Simulation summary

GFN1-xTB (tight binding) run on In7NP3As3 (R3m) finished: mean atomic volume = 25.6 Å^3/atom
hybrid DFT (HSE06) run on A15 V3Sn (Pm-3n) finished: mean atomic volume = 14.8 Å^3/atom [measured: volume = 15.35 Å³/atom (diffraction)]
DFT-PBEsol run on Lu6Se5 (C2/m) finished: mean atomic volume = 22.5 Å^3/atom
MACE-MPA-0 (machine-learned potential) run on TaAu (Cmme) finished: mean atomic volume = 18.0 Å^3/atom
MACE-MPA-0 (machine-learned potential) run on NpH3 (P-3m1) (remark: doubtful) finished: mean atomic volume = 9.9 Å^3/atom
DFT-PBEsol run on CdIn2GeBi4 (I-42m) finished: mean atomic volume = 35.8 Å^3/atom
r2SCAN+D3(BJ)-ATM run on Zr5NbC5 (C2/m), -0.75% uniaxial strain along [001] finished: mean atomic volume = 13.7 Å^3/atom
DFT (r2SCAN) run on CaPbHfNbO6 (P4/nmm) finished: mean atomic volume = 13.4 Å^3/atom
DFT-PBEsol run on HfTiV2Pd12 (I4/mmm) finished: mean atomic volume = 14.6 Å^3/atom
DFT-PBEsol run on CdAg4As2 (R-3m) finished: mean atomic volume = 18.0 Å^3/atom
hybrid DFT (HSE06) run on α-PbO2-type tin dioxide, [001] axis strained uniaxially by +1.2% finished: mean atomic volume = 11.9 Å^3/atom [measured: unstrained SnO2 (P42/mnm): volume = 11.91 Å³/atom (diffraction)]
DFT-PBEsol run on sodium hexafluorostannate (Na2SnF6) (P-31m) finished: mean atomic volume = 13.8 Å^3/atom
rVV10 run on C12H20CoN2O12 (C2/m), at a pressure of 1 GPa finished: mean atomic volume = 8.8 Å^3/atom [measured: C12H20CoN2O12 (C2/m) at ambient pressure: volume = 9.18 Å³/atom (293 K, diffraction)]
DFT-PBEsol run on In2Ga4AlSb7 (R3m) finished: mean atomic volume = 30.4 Å^3/atom
rVV10 run on VNi2Te6 (C2/m), at a pressure of 3 GPa finished: mean atomic volume = 24.4 Å^3/atom
SevenNet-l3i5 (machine-learned potential) run on NiWSe4 (P2/c), [100] axis strained uniaxially by -0.75% finished: mean atomic volume = 19.2 Å^3/atom